Calculated properties

ordered MoS0.5SeTe0.5 (space group Pm), uniaxial [010] strain of -3%
functional: HSE06@PBE
calculated band gap: 1.13 eV

3R-MoSSe (space group R3m), +1% uniaxial strain along [11-20]
functional: GFN1-xTB (tight binding)
hole mass (harmonic mean over directions): 1.132 m_e
energy relative to the unstrained cell: 0.750 meV/atom
uniaxial stress, positive in tension: 1.256 GPa

Rb6BiAs (space group P4/mmm)
functional: PBE
bulk modulus: 10 GPa

w-BN (space group P6_3mc), under biaxial strain of -2.25% in the (0001) plane
functional: PBEsol
energy relative to the unstrained cell: 22.06 meV/atom
mean in-plane stress, positive in tension: -27.07 GPa

Fe-Co-Ni compound Fe2CoNi (space group P4/mmm), shear strain of +4.5% between the [001] and [100] directions
functional: EAM (force field)
energy relative to the unstrained cell: 8.471 meV/atom
shear stress: 5.248 GPa

InAl2N3 (indium aluminum nitride) (space group Cc), (001) plane strained biaxially by -2.25%, remaining dimensions unchanged
functional: PBEsol
remark: doubtful
hole mass (harmonic mean over directions): 0.804 m_e

alpha-quartz SiO2 (space group P3_221)
functional: revTPSS
volume: 13.1 Å³ per atom
experimental value: volume = 12.58 Å³/atom (diffraction)

ordered Cs0.5K0.5Fe2As2 (space group Cmmm)
functional: PBE
density of states within about 0.2 eV of the Fermi level: 0.814 states/eV per atom
spin polarisation near the Fermi level: -66.22 %
largest spin moment on one atom: 0.922 μB

Ti-Nb-Mo-Al compound Ti2NbMoAl12 (space group Pmmm)
functional: PET-OMAD-S (machine-learned potential)
bulk modulus: 116 GPa

ordered Mg0.5Zn0.5O (space group Pmn2_1), uniaxial [010] strain of -3%
functional: WC
calculated band gap: 1.76 eV
experimental value: Mg0.5Zn0.5O (alloy): band gap = 4.5 eV (film)

K4LiInF8 (potassium lithium indium fluoride) (space group C2/m)
functional: HSE06@PBE
calculated band gap: 6.25 eV

tolbachite (CuCl2) (space group C2/m), +4.5% shear strain between [100] and [010]
functional: r2SCAN
largest spin moment on one atom: 0.562 μB
experimental value: CuCl2 (C2/m): ordered moment = 0.5 μB (for Cu, at 2 K, by neutron diffraction, on a powder)

NbMoSe4 (niobium molybdenum selenide) (space group Pmma), under 2 GPa
functional: rVV10
lattice constant a: 12.63 Å
lattice constant b: 3.403 Å
lattice constant c: 5.904 Å
density: 6.603 g/cm³
mean distance to the nearest neighbour: 2.582 Å

InGaO3 II, under biaxial strain of -4.5% in the (11-20) plane
functional: PBE
volume: 11.6 Å³ per atom
experimental value: unstrained InGaO3 (P63/mmc): volume = 11.42 Å³/atom (diffraction)

NaNiTiO4 (sodium nickel titanium oxide) (space group Imma)
functional: PBE+U
formation energy: -2.23 eV per atom

Sn3Si2GeO12 (space group P2), under 2.5 GPa
functional: r2SCAN
static dielectric constant: 7.6

K5RbS6 (space group Amm2), -4.5% biaxial strain in the (100) plane
functional: PBE+D3
energy relative to the unstrained cell: 15.60 meV/atom
mean in-plane stress, positive in tension: -1.699 GPa

ordered W0.5Mo0.5 (space group Cmmm), uniaxial [001] strain of -1.6%
functional: PET-OMat-S (machine-learned potential)
remark: without LO-TO splitting
highest zone-center phonon: 248 cm⁻¹

Ni-Ag-Au-Sn compound Ni4AgAuSn2 (space group P4/mmm), under biaxial strain of +1.5% in the (001) plane
functional: MACE-MPA-0 (machine-learned potential)
volume: 14.8 Å³ per atom

B2 MnZn, under biaxial strain of -3.6% in the (001) plane
functional: r2SCAN
calculated band gap: 0.00 eV

BiSbSeTe2, sheet, -3% uniaxial strain along a shortest lattice vector
functional: PBEsol
lattice constant a: 4.083 Å
lattice constant b: 7.358 Å
mean distance to the nearest neighbour: 2.966 Å
height between the outermost atoms: 7.217 Å
shortest distance from Bi to its first shell of neighbours: 3.024 Å
longest distance from Bi to its first shell of neighbours: 3.059 Å

SnSSe (space group P-3m1), under biaxial strain of -1.6% in the (0001) plane
functional: PET-OMat-S+D3(BJ) (machine-learned potential)
volume: 23.7 Å³ per atom

Sb2Se3, isolated sheet
functional: PBE
electron affinity: 4.95 eV

In2PAs (space group P-4m2), +1% uniaxial strain along [100]
functional: PBE+D3(BJ)
volume: 27.1 Å³ per atom

BaSrTi2O6 (space group Amm2), +1.2% biaxial strain in the (001) plane
functional: rigid-ion Morse (force field)
remark: doubtful; without LO-TO splitting
highest zone-center phonon: 689 cm⁻¹

ordered Si2.5Ge0.5Sb4 (space group Pm)
functional: PBEsol
volume: 32.3 Å³ per atom

ordered Mg0.25Cd0.5Zn0.25O (space group P3m1)
functional: revPBE+U
calculated band gap: 0.36 eV

ScInO3 (scandium indium oxide) (space group R32)
functional: PBEsol
electron effective mass: 0.34 electron masses

ordered Na0.5Li0.5IrO2 (space group P2/m), under biaxial strain of +2.4% in the (010) plane
functional: GW (G₀W₀@PBE)
calculated band gap: 2.41 eV

CsCl-type CoAl, under 5 GPa
functional: PBEsol
remark: doubtful
mean Fermi velocity: 3.016 10⁵ m/s

ordered AlP0.5As0.25Sb0.25 (space group Pmm2), under 6 GPa
functional: GFN1-xTB (tight binding)
volume: 20.6 Å³ per atom

ordered In0.125Ga0.25Al0.625N (space group P-42m), under biaxial strain of -0.5% in the (001) plane
functional: PET-OMat-S (machine-learned potential)
energy relative to the unstrained cell: 0.501 meV/atom
mean in-plane stress, positive in tension: -1.357 GPa